Calculated properties

| Formula | Symmetry | Case | Functional | Remark | Result | experiment |
|---|---|---|---|---|---|---|
| PuP | Fm-3m | - | DFT-LDA | - | V/N 21.0 A^3/atom | volume 22.71 Å³/atom (diffraction) |
| monoclinic InAl₅P₅Sb | Cm | substitutional Ge on the P site (site 2 of 5), 1-in-15 replacement | N12 | - | calculated largest energy gap near the Fermi level 0.687 eV; calculated energy gap between occupied and unoccupied states 0.000 eV | - |
| monoclinic Mg₂Zn₄S₃Se₃ | Pm | substitutional Br on the Se site (site 3 of 3), 1-in-6 replacement | HSE | doubtful: it includes the strain energy of another functional's geometry | ΔE_sub 1.93 eV | - |
| (110)-oriented tetragonal TiTaNbRu₃ surface | P4mm | 4.3 Å thick | HSE | doubtful: it includes the strain energy of another functional's geometry | surface formation energy 2.49 J/m2 | - |
| orthorhombic Ca₂Cu₃O₅ | Cmmm | - | r²SCAN | - | formation energy per atom -1.74 eV/atom | - |
| monoclinic Hf₂Ta₃ | C2/m | - | r²SCAN | - | minimum interatomic distance 2.842 Å | - |
| (110)-oriented orthorhombic Sr₃Mg₂Au₃Sn surface | Amm2 | 8.2 Å thick | r²SCAN+D3(BJ)+SOC | - | E_vac − EF 2.88 eV | - |
| Mg4RhPd2Ag | R-3m | neutral Rh vacancy, 32-atom cell, from the pure elements | SevenNet-0 (machine-learned potential) | - | E_f 0.98 eV | - |
| tetragonal Nb₂MoRu | P4/mmm | neutral Mo-on-Ru antisite defect, 32-atom host supercell, chemical potentials taken from the elemental phases | PET-MAD-S 1.6 (machine-learned potential) | - | E_f 0.42 eV | - |
| K4H2ClBr | P2/m | neutral F interstitial, 32-atom cell | HSE | doubtful: the result may have an error that comes from the set-up or the analysis | largest local spin magnetic moment μ_spin 0.025 μ_B | - |
| HfVO4 | P21/c | (001) surface, 14.6 Å film | HISS | doubtful: it includes the strain energy of another functional's geometry | surface formation energy 1.26 J/m2 | - |
| RhSbS₃ | - | substitutional Ni on the Rh site in a sheet, 1-in-8 replacement | HSE | doubtful: it includes the strain energy of another functional's geometry | ΔE_sub 0.27 eV | - |
| trigonal ordered WS₀.₅Se₀.₅Te | P3m1 | substitutional Cl on the S site, 1-in-4 replacement | LAK | doubtful: it includes the strain energy of another functional's geometry | ΔE_sub 1.17 eV | - |
| α-Sr₂CuB₂O₆ | - | - | DSH | - | calculated energy gap between occupied and unoccupied states 7.096 eV; largest local spin magnetic moment μ_spin 0.867 μ_B | - |
| PtNiZn3 | C2/c | (110) surface, 8.2 Å film | DFT-LDA | - | E_vac − EF 4.79 eV | - |
| orthorhombic La₄Ir₃Cu | Pmm2 | - | r²SCAN | - | density of states N(E) averaged over approximately EF ± 0.4 eV 0.538 states/eV per atom | - |
| triclinic Ir₂Rh₃NiPt | P1̄ | - | PET-OMat-S (machine-learned potential) | - | formation energy per atom 0.00 eV/atom | - |
| rhombohedral CaScBi₂ | R3̄m | - | r²SCAN | - | density of states N(E) averaged over approximately EF ± 0.4 eV 0.542 states/eV per atom | - |
| MgNi2Si2 | I4/mmm | (100) surface, 11.4 Å film | MACE-MPA-0 (machine-learned potential) | - | surface formation energy 1.27 J/m2 | - |
| (010)-oriented orthorhombic Li₂TlCl₃ surface | Immm | 7.7 Å thick | mBEEF | - | EA 2.98 eV | - |
| triclinic Pt₄Cu₅Ge | P1̄ | neutral Pt vacancy (next to 8 Cu, 1 Ge and 3 Pt), 30-atom host supercell, chemical potentials taken from the elemental phases | GGA-PBEsol | - | E_f 1.67 eV | - |
| tetragonal BeCu₂I₄ | I4̄2m | substitutional Mg on the Cu site, 1-in-10 replacement | HSE | - | calculated largest energy gap near the Fermi level 2.679 eV; calculated energy gap between occupied and unoccupied states 0.588 eV; net spin magnetization integrated over the cell 1 μ_B; largest local spin magnetic moment μ_spin 0.413 μ_B | - |
| (0001)-oriented rhombohedral Co₃Ga₂Al₂ surface | R3̄m | 12.8 Å thick | HISS | - | density of states N(E) averaged over approximately EF ± 0.2 eV 0.558 states/eV per atom | - |
| hexagonal MgZr₆Bi₂ | P6̄2m | - | GGA-PBEsol | - | V/N 22.8 A^3/atom | - |
| hexagonal Nb₃GaC₂ | P6₃/mmc | substitutional Si on the Ga site, 1-in-8 replacement | SevenNet-l3i5 (machine-learned potential) | - | ΔE_sub 0.21 eV | - |
| tetragonal Pd₉Au₂Ag | P4/mmm | - | r²SCAN | - | density of states N(E) averaged over approximately EF ± 0.4 eV 1.145 states/eV per atom | - |
| monoclinic AgRhF₄ | P2₁/c | neutral Rh vacancy, supercell of 24 atoms | r²SCAN+D3(BJ)-ATM | - | calculated largest energy gap near the Fermi level 0.530 eV; calculated energy gap between occupied and unoccupied states 0.000 eV | - |
| tetragonal SrZnBiF | P4/nmm | substitutional Se on the Bi site, 1-in-8 replacement | HSE | doubtful: it includes the strain energy of another functional's geometry | ΔE_sub -0.68 eV | - |
| orthorhombic Rb₂As₃ | Fmmm | neutral Cu interstitial defect, supercell of 30 atoms | r²SCAN | - | largest displacement magnitude among host-lattice atoms 0.399 Å | - |
| monoclinic Pt₅PdTe₉S₃ | Cm | - | r²SCAN+D3(BJ) | - | V/N 24.2 A^3/atom | - |
| Sn₂PtS₅Se | - | ultrathin sheet | HSE12 | doubtful | VBM depth below vacuum 7.07 eV | - |
| monoclinic Ga₄Al₃P₂As₅ | Cm | neutral As-on-Ga antisite defect (site 4 of 4), supercell of 42 atoms | HSE | - | mean outward relaxation of the nearest neighbours around the defect 0.134 Å; largest displacement magnitude among host-lattice atoms 0.163 Å | - |